Computed values

According to DFT-r2SCAN, La₃Mg₂Pd₆ in Im3̄m, cubic has an atomic volume of 21.4 Å^3/atom.
According to DFT-r2SCAN, TaCoIr in C2/m, monoclinic has an atomic volume of 14.6 Å^3/atom.
At the DFT-r2SCAN level, MgRh2Ga5 in Immm shows an atomic volume of 15.9 Å^3/atom.
According to DFT-r2SCAN, Co₅Si in C2/m, monoclinic has an atomic volume of 10.8 Å^3/atom.
According to DFT-r2SCAN, La₄YGa₅ in P4/mmm, tetragonal has an atomic volume of 25.9 Å^3/atom.
At the DFT-r2SCAN level, Cu12GaGe3 in P4/mmm shows an atomic volume of 12.3 Å^3/atom.
At the DFT-r2SCAN level, FeSi-type OsSi in P213 shows an atomic volume of 13.5 Å^3/atom. Measurements on it find a volume of 13.22 Å³/atom (diffraction).
At the r2SCAN+rVV10 level, Sr4RhBr3 in P2/c shows an atomic volume of 33.1 Å^3/atom.
According to DFT-r2SCAN, RbLiHgF₄ in P2₁/m, monoclinic has an atomic volume of 15.5 Å^3/atom.
At the DFT-r2SCAN level, La₂Pt₃GaSn₄ in P4̄m2, tetragonal shows an atomic volume of 23.0 Å^3/atom.
At the DFT-r2SCAN level, CeCoSb₃ in Pbcm, orthorhombic shows an atomic volume of 23.9 Å^3/atom.
At the DFT-r2SCAN level, Mn₂CrGe in Fm3̄m, cubic shows an atomic volume of 14.6 Å^3/atom.
At the r2SCAN+U level, Li3Fe2GaO6 in P-3m1 shows an atomic volume of 9.0 Å^3/atom.
At the DFT-r2SCAN level, NbCrGe in Pnma, orthorhombic shows an atomic volume of 15.5 Å^3/atom.
According to DFT-r2SCAN, Y₄AgAu₂ in R3̄m, rhombohedral has an atomic volume of 25.7 Å^3/atom.
At the DFT-r2SCAN level, CoPd₂Ag in R3̄m, rhombohedral shows an atomic volume of 14.7 Å^3/atom.
At the r2SCAN+rVV10 level, RbKCdBr₄ in P2₁/m, monoclinic shows an atomic volume of 35.4 Å^3/atom.
At the DFT-r2SCAN level, InRh₃Te₅ in P2/m, monoclinic shows an atomic volume of 23.5 Å^3/atom.
According to r2SCAN+rVV10, MgIn₂Se₄ in I4̄2m, tetragonal has an atomic volume of 28.0 Å^3/atom.
According to r2SCAN+U+rVV10, CsNiIrBr₆ in P312, trigonal has an atomic volume of 33.2 Å^3/atom.
According to r2SCAN+rVV10, KNaPbS₂ in C2/m, monoclinic has an atomic volume of 30.0 Å^3/atom.
According to r2SCAN+rVV10, Cs₂LaUSe₄ in P2/m, monoclinic has an atomic volume of 34.9 Å^3/atom.
At the DFT-r2SCAN level, PbPu₂O₆ in C2/m, monoclinic shows an atomic volume of 17.5 Å^3/atom.
According to DFT-r2SCAN, Be₂GeCl₆ in C2/c, monoclinic has an atomic volume of 22.6 Å^3/atom.